DFT-PBEsol predicts that BeHg3O4 in I-42m, No. 121 has a density of 10.03 g/cm³, a mean distance to the nearest neighbour of 1.883 Å, a lattice constant a of 4.843 Å, a lattice constant c of 9.528 Å and a mean distance from the Hg site to its 4 nearest neighbours of 2.267 Å.
DFT-PBEsol gives CoNiSi4 in R-3m a volume of 12.7 Å³/atom.
PBE+U gives Ca8MnSi2O14 in C2, No. 5 a volume of 12.8 Å³/atom.
Measurements on Sb2Te3 (R-3m) find a shear modulus of 18 GPa (polycrystal, 300 K, resonant ultrasound) and a Young's modulus of 45 GPa (polycrystal, 300 K, resonant ultrasound). SevenNet-0+D3(BJ) (machine-learned potential) predicts that Sb2Te3 (antimony telluride) in R-3m, No. 166 has a shear modulus (Hill average) of 12.19 GPa, a Young's modulus (Hill average) of 33.44 GPa, an elastic constant C11 of 62.70 GPa, an elastic constant C12 of 31.09 GPa, an elastic constant C13 of 36.34 GPa and an elastic constant C33 of 56.91 GPa.
r2SCAN+D3(BJ) predicts that Zr2As3PS12 in Pm, No. 6 has a volume of 25.7 Å³/atom.
When SiRu (phase not stated) is measured, the formation enthalpy is -67 kJ/mol, or -0.347 eV/atom (298 K). DFT-PBEsol gives B2 SiRu a formation energy of -0.69 eV/atom.
PET-OMat-S (machine-learned potential) gives Mn2SSe in P3m1 (+1.6% biaxial strain in the (10-10) plane) (remark: not the ground state) a volume of 24.6 Å³/atom.
DFT-PBE gives W2TeO9 in Cmmm (-3.6% uniaxial strain along [100]) a calculated band gap of 0.63 eV.
DFT-PBEsol gives ScGa2N3 in P3m1, No. 156 a volume of 12.3 Å³/atom.
DFT-PBEsol gives CrF3 (chromium(III) fluoride) in R-3c, No. 167 (with the lattice vectors of MoF3) a calculated band gap of 1.21 eV.
DFT-PBE gives TaCoCu in Cmcm, No. 63 a density of states within about 0.4 eV of the Fermi level of 1.175 states/eV per atom, a spin polarisation near the Fermi level of -2.34 % and a largest spin moment on one atom of 0.746 μB.
DFT-PBE gives VTaSe4 in P-6m2, No. 187 (ferromagnetic (10-10) planes stacked antiferromagnetically) a net magnetic moment of 0.00 μB/atom.